Calculated properties

Compound, Space group, System, Method, Remark, Result, expt.
K2ZnCdSTe2, Cm, -, DFT (PBEsol), -, volume 30.7 Å³ per atom, -
TiAs2O6F2, "P-3, #147", -, rVV10, -, calculated band gap 3.01 eV, -
kesterite Ag2ZnSnTe4, -, (001) plane strained biaxially by +2.25%, HSE06 hybrid DFT, -, volume 32.9 Å³ per atom, -
Y3Sc2In2N7, "R-3m, #166", -, r2SCAN meta-GGA, -, electron effective mass 0.45 electron masses, -
CsICl2, "R-3m, #166", -, HSE06 hybrid DFT, -, volume 37.8 Å³ per atom, volume 35.27 Å³/atom (diffraction)
CdZn5Se6, "P3m1, #156", -, HSE06 hybrid DFT, -, calculated smallest direct gap 1.980 eV, "CdZn5Se6 (alloy, F-43m): band gap 2.43 eV (295 K, free-exciton photoluminescence)"
rock-salt HfN, -, -0.8% uniaxial deformation along [111], HSE06 hybrid DFT, -, "density of states within about 0.2 eV of the Fermi level 0.265 states/eV per atom; mean Fermi velocity 12.33 10⁵ m/s; energy relative to the unstrained cell 0.628 meV/atom; uniaxial stress, positive in tension -2.441 GPa", -
KSrNb2O6, "P4/mmm, #123", -, SevenNet-0 (machine-learned potential), -, volume 13.5 Å³ per atom, -
LaLu3S8, P1, -, MACE-MPA-0 (machine-learned potential), -, bulk modulus 72 GPa, -
D022 VNi3, "I4/mmm, #139", +0.8% uniaxial deformation along [001], r2SCAN meta-GGA, without LO-TO splitting, highest zone-center phonon 280 cm⁻¹, -
chalcopyrite InGaSb2, -, -, HSE06 hybrid DFT, -, hole mass (harmonic mean over directions) 0.062 m_e, "Ga0.5In0.5Sb (alloy, F-43m): hole mass 0.37 m_e (polycrystal, 1.3e+20 carriers per cm³, 300 K, p-type, infrared reflectivity)"
LuGeS, "P4/nmm, #129", -, HSEsol, -, calculated band gap 0.00 eV, -
TiRhSi, "Pnma, #62", -, r2SCAN meta-GGA, -, density of states within about 0.4 eV of the Fermi level 0.693 states/eV per atom; shear modulus (Hill average) 99.24 GPa; Young's modulus (Hill average) 255.9 GPa; Poisson's ratio (Hill average) 0.289; longitudinal speed of sound in a polycrystal 6.965 km/s; transverse speed of sound in a polycrystal 3.793 km/s, -
AgAlO2, P63/mmc, +3% uniaxial strain along [0001], r2SCAN meta-GGA, -, calculated band gap 1.60 eV, unstrained AgAlO2 (Pna21): band gap 2.8 eV (powder)
MgHg2ZnTe4, "R3m, #160", -, r2SCAN meta-GGA, -, calculated band gap 0.34 eV, -
Au3NbTe4, P-43m, -1% biaxial strain in the (110) plane, r²SCAN0, -, calculated band gap 2.32 eV, -